First-principles data

Bi13O20 (P23) was studied in r²SCAN, where its atomic volume equals 16.7 Å³/atom. Experimentally, Bi13O20 (I23) has a volume of 16.32 Å³/atom (diffraction).
Within r2SCAN+D4, Ti2GeTe2 (P-3c1) is found to have an atomic volume of 23.9 Å³/atom.
Sr2La2Mg2TaSbO12 (P1) was studied in HSE, where its atomic volume equals 12.7 Å³/atom.
Li2LuHfN3 (R3m) was studied in r²SCAN, where its atomic volume equals 10.9 Å³/atom.
In12GeSi12Se35 (Cm) was studied in r2SCAN+rVV10, where its atomic volume equals 25.0 Å³/atom.
KMo6O12 (I4/m) was studied in HSE, where its atomic volume equals 11.8 Å³/atom.
Ti5B6 (Cmmm) was studied in GGA-PBEsol, where its atomic volume equals 9.8 Å³/atom.
CaLaN3 (I4_1md) was studied in r²SCAN, where its atomic volume equals 15.1 Å³/atom.
KPdVO4 (C2/m) was studied in r2SCAN+rVV10, where its atomic volume equals 15.9 Å³/atom.
BaAl2ON2 (Pca21) was studied in r2SCAN+rVV10, where its atomic volume equals 14.2 Å³/atom.
Within r2SCAN+U, Ba2CeN2 (R-3m) is found to have an atomic volume of 26.4 Å³/atom.
Within r2SCAN+rVV10, ammonium squarate (C2/m) is found to have an atomic volume of 9.0 Å³/atom. In experiments on it, the volume is 9.35 Å³/atom (diffraction).
Within r²SCAN, NaSr5GeSe5 (C2) (spin polarization neglected) is found to have an atomic volume of 30.3 Å³/atom.
Hg5Cd5Te2S8 (C2) was studied in r2SCAN+rVV10, where its atomic volume equals 26.9 Å³/atom.
Within r2SCAN+rVV10, BaCu2O4 (Cmmm) is found to have an atomic volume of 15.3 Å³/atom.
WMoSe3S (P-6m2) was studied in HSE, where its atomic volume equals 22.4 Å³/atom.
Ir5Si3 (Pbam) was studied in r²SCAN, where its atomic volume equals 13.7 Å³/atom.
W2Se3S (P6_3/mmc) was studied in r²SCAN, where its atomic volume equals 21.1 Å³/atom.
Within r²SCAN, Sc8Mg4Hf4As15Te (P4mm) is found to have an atomic volume of 20.8 Å³/atom.
Sr3Pt2 (R-3) was studied in r²SCAN, where its atomic volume equals 29.8 Å³/atom.
Within r²SCAN, In2(CN2)3 (R-3c) is found to have an atomic volume of 14.1 Å³/atom.
Co28Al (I-43m) was studied in r²SCAN, where its atomic volume equals 10.9 Å³/atom.
TlGaO2(OH)2 (P2_1/c) was studied in HSE06+D3, where its atomic volume equals 9.6 Å³/atom.
Within PBE0, Sr2HfSi8O20 (I422) is found to have an atomic volume of 13.1 Å³/atom.